Relaxed structures from a DFT study of Se on O's site in Nb2O5 (C2/c)

They can include metastable forms and reference structures, such as a clean host or a free molecule. Learned potentials proposed many of the starting structures, and made any amorphous part.

A periodic cell (Nb20O49Se), relaxed in r2SCAN with forces of up to 0.49 eV/Å left:
70
Lattice="6.3972 -7.3394 0.0298 -7.8231 -2.4465 5.3619 -4.9713 -7.3394 -5.4214" pbc="T T T"
Se -5.328 -7.488 -4.068
Nb -3.369 -6.025 -4.076
Nb -0.873 -13.362 -4.03
Nb -3.587 -11.017 -4.047
O -1.842 -14.97 -3.364
O -1.723 -10.154 -3.398
O 2.13 -11.966 -2.89
O -4.212 -9.657 -2.753
O -7.083 -9.976 -2.616
O -0.659 -12.493 -2.465
O -0.682 -7.617 -2.502
O -3.174 -11.918 -2.036
O 3.157 -9.42 -2.011
O -3.159 -6.981 -1.981
Nb -4.252 -13.4 -1.397
O -6.042 -12.667 -1.372
Nb 2.158 -10.953 -1.353
O 0.371 -10.227 -1.355
Nb -7.835 -8.511 -1.377
Nb -4.271 -8.445 -1.351
Nb 2.122 -6.07 -1.406
Nb -1.423 -10.905 -1.35
Nb -1.395 -6.094 -1.299
O 0.358 -5.305 -1.334
O -6.068 -7.775 -1.206
O -2.475 -14.327 -0.681
O -8.851 -11.899 -0.733
O -2.436 -9.393 -0.686
O 3.872 -6.973 -0.719
O -2.488 -4.58 -0.71
O -5.008 -14.958 -0.259
O -4.946 -10.047 -0.205
O 1.399 -7.612 -0.21
O -4.989 -5.164 -0.217
O 1.376 -2.631 -0.12
O -1.489 -2.322 0.042
O -7.79 -9.539 0.125
O -7.81 -14.412 0.168
O -1.413 -11.922 0.178
O -1.388 -7.048 0.246
O -10.25 -10.094 0.604
O -3.948 -12.606 0.666
O -3.926 -7.695 0.664
O 2.38 -5.236 0.663
O -3.97 -2.809 0.662
O -6.753 -11.795 1.298
Nb -4.975 -11.055 1.302
Nb -8.531 -11.043 1.319
O -0.359 -9.335 1.319
Nb 1.424 -8.58 1.329
O -6.744 -6.875 1.347
Nb -8.5 -6.095 1.301
Nb -4.966 -6.141 1.316
Nb -2.165 -3.721 1.329
Nb -2.134 -8.614 1.364
O -0.377 -4.444 1.355
O -3.186 -10.143 2.006
O -9.48 -7.689 1.995
O -3.162 -5.26 2.007
O -5.735 -9.507 2.433
O 0.648 -7.064 2.51
O -5.659 -4.636 2.497
O -8.538 -5.125 2.825
O -2.133 -7.621 2.895
O -4.648 -6.987 3.362
O -4.656 -2.086 3.353
O -1.048 -10.242 3.882
Nb -2.856 -10.911 4.04
Nb -2.843 -6.075 4.043
Nb -5.671 -3.605 4.01

A periodic cell (Nb20O49Se, charge +2), relaxed in r2SCAN with forces of up to 0.41 eV/Å left:
70
Lattice="6.3972 -7.3394 0.0298 -7.8231 -2.4465 5.3619 -4.9713 -7.3394 -5.4214" pbc="T T T"
Se -5.171 -7.564 -4.413
Nb -0.919 -13.39 -4.079
Nb -3.61 -11.007 -4.024
O -1.794 -15.025 -3.414
O -1.71 -10.135 -3.407
O 2.058 -12.054 -2.882
O -4.193 -9.576 -2.776
O -7.111 -10.023 -2.603
O -0.669 -12.525 -2.517
O -0.668 -7.601 -2.49
O 3.107 -9.501 -2.054
O -3.184 -11.884 -2.038
O -3.167 -6.978 -2.019
O -5.995 -7.75 -1.573
Nb -4.238 -13.398 -1.404
O -6.038 -12.677 -1.381
Nb -1.423 -10.89 -1.415
O 0.371 -10.218 -1.366
Nb -7.805 -8.499 -1.401
Nb 2.11 -6.093 -1.407
Nb 2.092 -11.06 -1.317
Nb -4.223 -8.45 -1.303
Nb -1.382 -6.107 -1.266
O 0.357 -5.312 -1.299
O -2.436 -14.305 -0.691
O -8.895 -11.858 -0.749
O -2.403 -9.402 -0.661
O 3.858 -6.993 -0.734
O -2.503 -4.606 -0.702
O -4.975 -14.942 -0.253
O -4.985 -10.035 -0.24
O 1.381 -7.638 -0.197
O -5.026 -5.194 -0.187
O 1.385 -2.653 -0.111
O -1.572 -2.306 0.032
O -1.356 -11.91 0.133
O -7.731 -9.491 0.116
O -7.798 -14.43 0.159
O -1.385 -7.073 0.275
O -10.21 -10.051 0.631
O -3.924 -12.588 0.672
O -3.956 -7.693 0.681
O 2.391 -5.244 0.679
O -4.002 -2.846 0.657
O -6.772 -11.813 1.24
Nb -5.018 -11.057 1.255
Nb -8.527 -11.011 1.322
Nb 1.416 -8.609 1.338
Nb -11.051 -8.364 1.317
O -6.741 -6.896 1.321
Nb -8.437 -6.002 1.255
O -0.389 -4.432 1.349
Nb -2.192 -3.74 1.341
Nb -2.125 -8.619 1.384
Nb -4.965 -6.159 1.378
O -0.372 -9.376 1.494
O -3.202 -10.141 1.982
O -9.419 -7.605 2.036
O -3.198 -5.268 2.032
O -5.739 -9.537 2.432
O 0.697 -7.05 2.501
O -5.721 -4.585 2.54
O -8.399 -5.009 2.799
O -2.165 -7.623 2.92
O -4.68 -6.979 3.382
O -4.654 -2.069 3.391
Nb -3.056 -11.033 3.939
Nb -2.831 -6.085 4.053
Nb -5.633 -3.612 4.07
O -7.601 -2.833 4.53

A periodic cell (Nb20O49Se, charge +4), relaxed in r2SCAN with forces of up to 0.25 eV/Å left:
70
Lattice="6.3972 -7.3394 0.0298 -7.8231 -2.4465 5.3619 -4.9713 -7.3394 -5.4214" pbc="T T T"
Nb -0.916 -13.099 -4.163
Nb -3.663 -10.929 -4.016
Nb -3.243 -5.975 -4.019
Se -6.13 -8.16 -3.864
O -1.471 -15.035 -3.491
O -1.705 -10.204 -3.402
O 2.017 -12.082 -2.894
O -4.174 -9.413 -2.87
O -7.205 -10.136 -2.559
O -0.702 -12.545 -2.459
O -0.737 -7.626 -2.473
O 3.166 -9.463 -2.053
O -3.229 -11.838 -2.022
O -3.225 -6.937 -1.994
Nb -4.195 -13.4 -1.394
O -6.006 -12.717 -1.439
Nb 2.148 -10.994 -1.387
Nb -1.408 -10.901 -1.379
O 0.381 -10.232 -1.371
O -6.017 -7.83 -1.439
Nb 2.104 -6.088 -1.437
O 0.343 -5.314 -1.376
Nb -7.861 -8.575 -1.278
Nb -1.393 -6.079 -1.302
Nb -4.202 -8.458 -1.233
O -2.404 -14.319 -0.687
O -8.85 -11.875 -0.719
O -2.401 -9.394 -0.686
O 3.922 -6.912 -0.747
O -2.431 -4.493 -0.725
O -4.972 -10.086 -0.253
O -4.928 -14.981 -0.238
O 1.449 -7.609 -0.207
O -4.935 -5.165 -0.172
O 1.39 -2.651 -0.155
O -7.613 -14.41 0.17
O -1.364 -11.878 0.209
O -7.8 -9.501 0.249
O -1.478 -1.95 0.224
O -1.37 -6.989 0.28
O -3.924 -12.608 0.648
O -3.942 -2.815 0.635
O -10.371 -10.141 0.671
O -3.928 -7.7 0.706
O 2.336 -5.204 0.678
O -6.797 -11.829 1.268
Nb -5.043 -11.091 1.262
O -0.345 -9.344 1.325
Nb 1.387 -8.621 1.307
Nb -2.108 -8.518 1.349
O -6.762 -6.917 1.306
Nb -8.449 -5.972 1.279
O -0.423 -4.349 1.305
Nb -2.277 -3.808 1.332
Nb -8.571 -11.07 1.358
Nb -5.022 -6.148 1.36
O -3.167 -10.134 1.939
O -9.477 -7.65 1.946
O -3.159 -5.338 2.044
O -5.707 -9.535 2.407
O 0.928 -7.058 2.483
O -5.681 -4.604 2.512
O -2.106 -7.646 2.929
O -8.512 -5.148 2.902
O -4.643 -6.986 3.392
O -4.631 -2.055 3.374
Nb -2.894 -10.79 3.788
Nb -2.828 -6.027 4.029
Nb -5.687 -3.601 4.041
O -1.107 -10.207 4.067

A periodic cell (Nb20O49Se, charge -1, atomic moments summing to 0.9 μB), relaxed in r2SCAN with forces of up to 0.14 eV/Å left:
70
Lattice="6.3972 -7.3394 0.0298 -7.8231 -2.4465 5.3619 -4.9713 -7.3394 -5.4214" pbc="T T T"
Se -5.329 -7.57 -4.068
Nb -3.429 -6.006 -4.058
Nb -0.815 -13.342 -4.047
Nb -3.569 -11.035 -4.047
O -1.851 -14.979 -3.367
O -1.731 -10.156 -3.399
O 2.143 -11.934 -2.877
O -4.207 -9.686 -2.728
O -7.082 -9.984 -2.62
O -0.648 -12.494 -2.456
O -0.683 -7.619 -2.504
O -3.175 -11.929 -2.028
O 3.154 -9.404 -2.013
O -3.167 -6.984 -1.988
Nb -4.257 -13.411 -1.389
O -6.038 -12.646 -1.38
Nb -1.426 -10.922 -1.356
O 0.361 -10.218 -1.351
Nb -7.827 -8.503 -1.396
Nb 2.122 -6.063 -1.392
Nb 2.147 -10.942 -1.32
Nb -4.259 -8.469 -1.337
Nb -1.403 -6.096 -1.317
O 0.355 -5.3 -1.342
O -6.054 -7.784 -1.209
O -2.473 -14.324 -0.687
O -8.849 -11.888 -0.746
O -2.424 -9.392 -0.674
O 3.885 -6.961 -0.718
O -2.49 -4.592 -0.705
O -5.017 -14.957 -0.27
O -4.939 -10.047 -0.184
O 1.401 -7.614 -0.22
O -4.995 -5.159 -0.213
O 1.381 -2.646 -0.12
O -1.494 -2.34 0.02
O -7.785 -9.528 0.114
O -7.813 -14.376 0.163
O -1.426 -11.924 0.179
O -1.385 -7.052 0.231
O -10.245 -10.105 0.597
O -3.957 -12.61 0.675
O -3.921 -7.69 0.669
O 2.378 -5.247 0.669
O -3.966 -2.81 0.666
O -6.766 -11.779 1.282
Nb -4.992 -11.067 1.32
Nb -8.562 -11.023 1.299
O -0.346 -9.323 1.344
Nb 1.452 -8.557 1.338
O -6.744 -6.874 1.335
Nb -8.517 -6.112 1.305
Nb -4.974 -6.144 1.324
Nb -2.159 -3.726 1.32
Nb -2.118 -8.621 1.359
O -0.376 -4.443 1.351
O -3.179 -10.141 2.006
O -9.483 -7.688 1.993
O -3.16 -5.26 2
O -5.73 -9.503 2.445
O 0.636 -7.05 2.503
O -5.655 -4.638 2.507
O -8.532 -5.128 2.823
O -2.136 -7.612 2.888
O -4.652 -6.983 3.361
O -4.658 -2.083 3.357
O -1.055 -10.248 3.885
Nb -2.862 -10.914 4.03
Nb -2.835 -6.062 4.022
Nb -5.67 -3.598 4.026

A periodic cell (Nb20O49Se, charge +1, atomic moments summing to 0.7 μB), relaxed in r2SCAN with forces of up to 0.27 eV/Å left:
70
Lattice="6.3972 -7.3394 0.0298 -7.8231 -2.4465 5.3619 -4.9713 -7.3394 -5.4214" pbc="T T T"
Se -5.322 -7.513 -4.094
Nb -0.944 -13.33 -4.044
Nb -3.61 -10.989 -4.03
O -1.83 -14.978 -3.381
O -1.721 -10.153 -3.394
O 2.104 -12.006 -2.889
O -4.212 -9.601 -2.747
O -7.083 -9.987 -2.63
O -0.662 -12.515 -2.466
O -0.685 -7.619 -2.506
O -3.183 -11.901 -2.039
O 3.142 -9.461 -2.04
O -3.171 -6.991 -1.987
Nb -4.25 -13.399 -1.406
O -6.043 -12.674 -1.37
Nb -1.417 -10.908 -1.363
O 0.374 -10.231 -1.356
Nb -7.825 -8.518 -1.394
O -6.018 -7.768 -1.391
Nb 2.12 -6.087 -1.415
Nb 2.144 -10.989 -1.348
Nb -4.225 -8.464 -1.275
Nb -1.39 -6.11 -1.288
O 0.357 -5.321 -1.34
O -2.462 -14.33 -0.696
O -8.872 -11.892 -0.732
O -2.413 -9.406 -0.659
O 3.88 -6.988 -0.713
O -2.483 -4.589 -0.711
O -5.001 -14.97 -0.269
O -4.963 -10.056 -0.203
O 1.395 -7.621 -0.212
O -4.986 -5.178 -0.201
O 1.37 -2.624 -0.107
O -1.499 -2.301 0.03
O -7.768 -9.523 0.116
O -7.805 -14.426 0.174
O -1.392 -11.929 0.165
O -1.386 -7.067 0.257
O -10.249 -10.085 0.608
O -3.941 -12.619 0.659
O -3.93 -7.701 0.696
O 2.357 -5.225 0.659
O -3.972 -2.82 0.651
O -6.766 -11.812 1.279
Nb -4.99 -11.084 1.294
Nb -8.535 -11.044 1.314
Nb 1.427 -8.59 1.326
Nb -11.131 -8.433 1.289
O -6.731 -6.905 1.313
Nb -8.468 -6.087 1.271
Nb -4.962 -6.142 1.345
Nb -2.175 -3.727 1.32
O -0.351 -9.359 1.383
Nb -2.117 -8.619 1.391
O -0.382 -4.441 1.354
O -3.186 -10.155 1.987
O -9.463 -7.68 2.002
O -3.174 -5.257 2.024
O -5.728 -9.531 2.431
O 0.664 -7.062 2.503
O -5.7 -4.628 2.515
O -8.505 -5.126 2.801
O -2.138 -7.623 2.917
O -4.656 -6.988 3.375
O -4.643 -2.087 3.358
Nb -2.904 -10.95 3.981
O -1.097 -10.232 4.048
Nb -5.676 -3.598 4.021
Nb -2.845 -6.074 4.053

A periodic cell (Nb20O49Se, charge +3, atomic moments summing to 0.8 μB), relaxed in r2SCAN with forces of up to 0.27 eV/Å left:
70
Lattice="6.3972 -7.3394 0.0298 -7.8231 -2.4465 5.3619 -4.9713 -7.3394 -5.4214" pbc="T T T"
Se -5.138 -7.517 -4.466
Nb -1.031 -13.378 -4.089
Nb -3.662 -10.95 -4.016
O -1.784 -15.054 -3.413
O -1.74 -10.116 -3.412
O 2.052 -12.114 -2.889
O -4.291 -9.396 -2.934
O -7.118 -10.034 -2.572
O -0.726 -12.527 -2.528
O -0.666 -7.591 -2.479
O 3.092 -9.532 -2.051
O -3.24 -11.823 -2.049
O -3.156 -6.961 -2.011
O -6.003 -7.721 -1.533
Nb -4.223 -13.399 -1.401
O -6.036 -12.709 -1.364
Nb -1.435 -10.868 -1.443
O 0.368 -10.227 -1.394
Nb -7.811 -8.501 -1.389
Nb 2.102 -6.121 -1.428
Nb 2.062 -11.127 -1.323
Nb -4.241 -8.404 -1.297
O 0.371 -5.31 -1.292
Nb -1.364 -6.093 -1.235
O -2.422 -14.287 -0.688
O -8.877 -11.888 -0.739
O -2.424 -9.39 -0.695
O 3.854 -7.009 -0.728
O -2.488 -4.586 -0.694
O -4.976 -10.051 -0.317
O -4.94 -14.944 -0.223
O 1.386 -7.643 -0.194
O -5.024 -5.218 -0.181
O 1.373 -2.677 -0.153
O -1.35 -11.879 0.126
O -7.741 -9.488 0.134
O -1.539 -2.242 0.107
O -7.757 -14.518 0.168
O -1.381 -7.077 0.292
O -10.202 -10.072 0.639
O -3.91 -12.576 0.674
O -3.958 -7.703 0.673
O 2.345 -5.222 0.686
O -4.001 -2.857 0.652
O -6.757 -11.824 1.234
Nb -5.009 -11.044 1.204
Nb -8.498 -11.011 1.342
Nb 1.409 -8.626 1.337
Nb -10.942 -8.361 1.336
O -6.732 -6.891 1.338
Nb -8.398 -5.948 1.251
Nb -2.122 -8.638 1.375
Nb -4.954 -6.172 1.407
O -0.407 -4.429 1.352
Nb -2.215 -3.736 1.362
O -0.374 -9.393 1.48
O -3.214 -10.149 1.971
O -9.372 -7.564 2.058
O -3.186 -5.285 2.054
O -5.736 -9.545 2.4
O 0.714 -7.059 2.511
O -5.7 -4.584 2.528
O -8.376 -4.986 2.822
O -2.155 -7.653 2.921
O -4.672 -7.003 3.392
O -4.655 -2.071 3.399
Nb -3.13 -11.09 3.931
Nb -2.809 -6.139 4.07
Nb -5.58 -3.648 4.077
O -7.603 -2.837 4.579

A periodic cell (Nb20O49Se, charge +6), relaxed in r2SCAN with forces of up to 0.75 eV/Å left:
70
Lattice="6.3972 -7.3394 0.0298 -7.8231 -2.4465 5.3619 -4.9713 -7.3394 -5.4214" pbc="T T T"
Se -4.722 -8.72 -4.635
Nb -3.513 -5.893 -4.053
Nb -3.51 -11.347 -3.887
O -5.344 -6.705 -3.931
Nb -0.721 -13.358 -3.839
O -1.708 -14.977 -3.42
O -1.832 -10.158 -3.348
O -4.432 -9.475 -3.005
O 2.078 -11.801 -2.897
O -7.135 -10.059 -2.598
O -0.77 -7.589 -2.511
O -0.706 -12.425 -2.326
O -3.29 -11.817 -1.983
O 3.153 -9.37 -2.009
O -3.304 -6.938 -2.021
Nb -7.818 -8.608 -1.457
Nb 1.908 -5.974 -1.488
O 0.22 -5.259 -1.454
Nb -4.41 -13.416 -1.399
O -6.147 -12.646 -1.408
O -6.075 -7.745 -1.397
Nb -1.56 -6.07 -1.369
Nb 2.062 -10.898 -1.297
Nb -1.437 -10.813 -1.288
O 0.324 -10.085 -1.286
Nb -4.328 -8.423 -1.229
O -2.491 -14.316 -0.79
O -9 -11.895 -0.734
O -2.51 -9.342 -0.68
O -2.477 -4.445 -0.711
O -5.053 -14.957 -0.335
O -5.033 -10.049 -0.277
O 1.715 -7.556 -0.308
O -4.993 -5.119 -0.222
O 1.246 -2.673 0.009
O -7.909 -14.511 0.114
O -7.995 -9.522 0.103
O -1.461 -11.867 0.241
O -1.453 -6.974 0.211
O -1.368 -2.045 0.183
O -4.003 -12.574 0.633
O -3.988 -7.671 0.646
O 2.47 -5.309 0.604
O -10.534 -10.117 0.674
O -3.923 -2.74 0.662
Nb -8.515 -6.234 0.967
O -6.778 -6.95 1.206
O -6.863 -11.758 1.263
Nb -5.095 -11.057 1.26
Nb -8.646 -11.035 1.338
O -0.331 -9.22 1.317
Nb -2.106 -8.53 1.336
Nb 1.462 -8.482 1.276
Nb -5.038 -6.115 1.308
O -0.381 -4.42 1.324
Nb -2.234 -3.794 1.308
O -9.592 -7.658 1.909
O -3.127 -10.158 2.015
O -3.22 -5.261 2.008
O -5.686 -9.483 2.403
O 0.721 -6.928 2.401
O -5.764 -4.602 2.453
O -8.403 -5.436 2.802
O -2.174 -7.603 2.898
O -4.701 -2.01 3.249
O -4.723 -6.968 3.336
Nb -2.75 -11.333 3.554
Nb -5.574 -3.556 3.92
Nb -2.932 -6.119 4.041
O -1.119 -10.372 4.117

A periodic cell (Nb20O49Se, charge +5, atomic moments summing to 0.8 μB), relaxed in r2SCAN with forces of up to 0.43 eV/Å left:
70
Lattice="6.3972 -7.3394 0.0298 -7.8231 -2.4465 5.3619 -4.9713 -7.3394 -5.4214" pbc="T T T"
Nb -0.958 -13.127 -4.149
Nb -3.675 -10.909 -4
Nb -3.251 -5.98 -4.024
Se -6.12 -8.344 -3.741
O -1.478 -15.058 -3.518
O -1.761 -10.17 -3.391
O -4.336 -9.345 -2.959
O 2 -12.105 -2.888
O -7.044 -9.968 -2.73
O -0.721 -7.625 -2.489
O -0.748 -12.545 -2.448
O -3.268 -11.808 -2.026
O 3.167 -9.475 -2.038
O -3.221 -6.954 -1.999
O -6.031 -7.839 -1.523
Nb -4.226 -13.393 -1.396
O -6.024 -12.709 -1.43
Nb 2.112 -10.998 -1.395
Nb -1.426 -10.915 -1.375
O 0.359 -10.226 -1.394
Nb 2.116 -6.108 -1.427
O 0.367 -5.322 -1.385
Nb -7.909 -8.547 -1.275
Nb -1.359 -6.104 -1.33
Nb -4.205 -8.428 -1.197
O -2.407 -14.299 -0.672
O -8.852 -11.891 -0.71
O -2.437 -9.389 -0.714
O 3.962 -6.94 -0.682
O -2.417 -4.5 -0.733
O -4.981 -10.074 -0.258
O -4.928 -14.973 -0.237
O 1.46 -7.609 -0.2
O -4.927 -5.164 -0.161
O 1.396 -2.678 -0.165
O -7.621 -14.445 0.204
O -1.375 -11.853 0.232
O -7.79 -9.514 0.222
O -1.374 -6.999 0.262
O -1.4 -2.007 0.272
O -3.932 -2.824 0.618
O -3.923 -12.602 0.651
O -10.361 -10.139 0.657
O -3.938 -7.691 0.703
O 2.337 -5.193 0.69
Nb -2.263 -3.889 1.233
O -6.793 -11.842 1.263
Nb -8.561 -11.079 1.34
Nb -5.042 -11.09 1.254
O -0.341 -9.343 1.329
Nb 1.405 -8.635 1.309
O -6.767 -6.919 1.275
Nb -8.456 -5.965 1.286
O -0.415 -4.407 1.31
Nb -2.098 -8.523 1.352
Nb -5.041 -6.138 1.38
O -9.485 -7.653 1.948
O -3.155 -10.137 1.962
O -3.171 -5.297 2.084
O -5.687 -9.549 2.418
O 0.93 -7.074 2.503
O -5.705 -4.611 2.52
O -2.102 -7.635 2.92
O -8.508 -5.176 2.929
O -4.629 -7.003 3.398
O -4.58 -2.093 3.358
Nb -2.899 -10.826 3.795
O -1.114 -10.227 4.095
Nb -2.832 -6.057 4.061
Nb -5.701 -3.615 4.057

A periodic cell (Nb20O49Se), relaxed in r2SCAN with forces of up to 0.41 eV/Å left:
70
Lattice="6.3972 -7.3394 0.0298 -7.8231 -2.4465 5.3619 -4.9713 -7.3394 -5.4214" pbc="T T T"
Nb -3.511 -6.138 -4.091
Nb -0.714 -13.515 -4.047
Nb -3.57 -11.069 -4.046
O -5.302 -6.851 -4.021
O -1.744 -15.054 -3.409
O -1.738 -10.135 -3.394
O 2.198 -11.805 -3.014
O -4.234 -9.5 -2.888
O -7.176 -10.111 -2.598
O -0.758 -12.482 -2.546
O -0.689 -7.567 -2.514
O -3.232 -11.854 -2.02
O 3.244 -9.274 -2.014
O -3.206 -6.956 -2.05
Nb 2.149 -10.764 -1.518
O -6.078 -7.916 -1.463
Nb -4.221 -13.428 -1.386
Nb -1.434 -10.931 -1.363
O 0.327 -10.118 -1.441
Nb -7.86 -8.571 -1.398
Nb -4.236 -8.483 -1.379
Nb -1.434 -6.023 -1.358
O -6 -12.679 -1.347
Nb 2.123 -6.135 -1.273
O 0.369 -5.339 -1.292
O -2.471 -4.476 -0.769
O -2.435 -14.32 -0.708
O -8.813 -11.87 -0.702
O -2.434 -9.405 -0.726
O 3.975 -6.966 -0.639
Se -5.252 -5.433 -0.503
O -4.946 -14.985 -0.262
O -4.961 -10.065 -0.271
O 1.427 -7.665 -0.195
O 1.423 -2.725 -0.148
O -7.815 -9.533 0.145
O -7.78 -14.389 0.199
O -1.479 -11.933 0.189
O -1.465 -7.026 0.179
O -1.412 -2.162 0.193
O -3.971 -2.829 0.6
O -3.962 -12.582 0.674
O -10.318 -10.143 0.658
O -3.937 -7.849 0.74
O 2.442 -5.264 0.736
Nb -4.912 -10.984 1.286
O -0.333 -9.367 1.313
Nb -8.553 -6.12 1.324
O -0.384 -4.436 1.341
Nb -2.207 -3.777 1.306
O -6.699 -11.724 1.372
Nb -8.513 -11.052 1.353
Nb -2.109 -8.58 1.364
Nb 1.433 -8.648 1.367
O -6.832 -6.985 1.435
Nb -5.006 -6.398 1.557
O -3.108 -10.135 1.983
O -9.567 -7.684 1.963
O -3.181 -5.306 2.011
O -5.642 -9.432 2.473
O 0.712 -7.059 2.49
O -5.688 -4.711 2.566
O -2.096 -7.611 2.907
O -8.52 -5.147 2.865
O -4.672 -2.109 3.331
O -4.619 -7.012 3.52
Nb -5.655 -3.667 4.048
Nb -2.785 -10.94 4.082
O -1.011 -10.204 4.067
Nb -2.802 -6.067 4.091

A periodic cell (Nb20O49Se, charge +2), relaxed in r2SCAN with forces of up to 0.27 eV/Å left:
70
Lattice="6.3972 -7.3394 0.0298 -7.8231 -2.4465 5.3619 -4.9713 -7.3394 -5.4214" pbc="T T T"
Nb -0.733 -13.526 -4.072
Nb -3.629 -11.113 -4.088
O -5.322 -6.896 -4.09
Nb -3.565 -6.165 -4.089
O -1.762 -15.07 -3.414
O -1.713 -10.136 -3.426
O 2.173 -11.855 -2.971
O -4.235 -9.537 -2.941
O -0.739 -12.485 -2.585
O -7.17 -10.128 -2.582
O -0.746 -7.576 -2.507
O 3.211 -9.287 -2.051
O -3.214 -11.853 -2.045
O -3.283 -6.942 -2.04
Nb -1.457 -10.829 -1.545
Nb 2.169 -10.79 -1.495
O 0.32 -10.14 -1.45
O -6.071 -7.896 -1.505
Nb -4.211 -13.426 -1.394
Nb -7.861 -8.561 -1.427
Nb -4.27 -8.527 -1.432
Nb -1.459 -6.054 -1.35
O -5.982 -12.654 -1.317
O 0.324 -5.348 -1.284
Nb 2.066 -6.204 -1.234
O -2.402 -14.295 -0.715
O -8.818 -11.852 -0.698
O -2.46 -9.443 -0.684
O 3.942 -6.983 -0.659
O -2.654 -4.58 -0.731
Se -5.625 -5.348 -0.408
O -4.991 -10.03 -0.265
O -4.918 -14.926 -0.212
O 1.378 -7.708 -0.197
O 1.414 -2.747 -0.171
O -0.903 -12.055 0.016
O -1.459 -2.232 0.131
O -7.776 -14.394 0.198
O -7.805 -9.486 0.154
O -1.454 -7.052 0.177
O -3.781 -12.458 0.607
O -3.969 -7.708 0.635
O -3.999 -2.835 0.624
O -10.328 -10.132 0.659
O 2.419 -5.297 0.734
Nb -8.497 -10.99 1.301
Nb -4.921 -10.961 1.284
Nb -8.571 -6.172 1.306
O -0.43 -4.475 1.301
Nb -2.245 -3.772 1.316
O -6.699 -11.711 1.359
O -0.365 -9.37 1.37
Nb 1.415 -8.667 1.401
Nb -2.103 -8.57 1.36
O -6.793 -6.971 1.466
Nb -4.976 -6.497 1.73
O -3.148 -10.084 1.982
O -9.552 -7.658 1.984
O -3.24 -5.312 2.013
O -5.649 -9.391 2.451
O 0.696 -7.056 2.49
O -5.707 -4.699 2.549
O -8.519 -5.097 2.778
O -2.169 -7.571 2.887
O -4.674 -2.102 3.349
O -4.688 -6.992 3.609
Nb -5.68 -3.682 4.042
Nb -2.798 -10.943 4.056
O -1.033 -10.204 4.077
Nb -2.775 -6.04 4.122

A periodic cell (Nb20O49Se, charge +4), relaxed in r2SCAN with forces of up to 0.32 eV/Å left:
70
Lattice="6.3972 -7.3394 0.0298 -7.8231 -2.4465 5.3619 -4.9713 -7.3394 -5.4214" pbc="T T T"
Nb -3.536 -10.967 -4.055
Nb -3.528 -6.068 -4.114
Nb -0.622 -13.513 -4.042
O -5.275 -6.912 -4.044
O -1.718 -15.005 -3.392
O -1.734 -10.112 -3.413
O -4.321 -9.518 -2.94
O 2.104 -11.967 -2.793
O -7.03 -9.957 -2.566
O -0.694 -7.549 -2.593
O -0.67 -12.483 -2.533
O -3.229 -11.866 -2.063
O 3.142 -9.326 -2.072
O -3.19 -6.972 -2.103
Nb -4.299 -13.389 -1.491
Nb -4.169 -8.46 -1.454
O -6.117 -12.67 -1.446
Nb -1.389 -10.991 -1.395
Nb 2.255 -10.851 -1.357
Nb -7.779 -8.426 -1.386
Nb -1.408 -6.044 -1.398
O -5.967 -7.694 -1.265
O 0.364 -5.29 -1.325
O 0.41 -10.343 -1.243
Nb 2.03 -6.161 -0.965
O -2.524 -14.288 -0.762
O -8.881 -11.912 -0.79
O -2.49 -9.471 -0.736
O -2.54 -4.575 -0.671
O 3.955 -6.993 -0.628
O -5.018 -14.871 -0.242
O 1.389 -7.761 -0.198
O 1.413 -2.721 -0.232
O -7.835 -14.427 0.089
O -5.101 -9.638 0.129
O -7.818 -9.509 0.09
O -1.3 -7.104 0.08
O -1.385 -2.155 0.088
O -1.363 -11.985 0.155
O -3.733 -7.57 0.487
O -3.991 -12.489 0.562
O -10.336 -10.103 0.561
O 2.458 -5.246 0.724
O -3.882 -2.778 0.654
Se -4.828 -5.262 1.119
O -7.024 -7.09 1.215
Nb -8.649 -6.065 1.245
O -6.747 -11.758 1.293
Nb -8.54 -11.016 1.263
O -0.297 -9.412 1.347
Nb -2.013 -8.594 1.252
O -0.315 -4.465 1.331
Nb -1.997 -3.553 1.304
Nb -4.987 -11.08 1.356
Nb 1.464 -8.677 1.469
Nb -5.36 -7.889 1.469
O -3.256 -5.119 1.921
O -3.196 -10.026 2.009
O -9.631 -7.624 1.962
O -5.744 -4.436 2.344
O 0.67 -7.059 2.421
O -5.794 -9.461 2.572
O -2.107 -7.561 2.759
O -8.577 -5.086 2.781
O -4.711 -7.233 3.236
O -4.611 -2.072 3.362
Nb -2.767 -10.839 3.968
Nb -2.873 -6.132 3.965
O -1.01 -10.162 4.052
Nb -5.636 -3.612 4.082
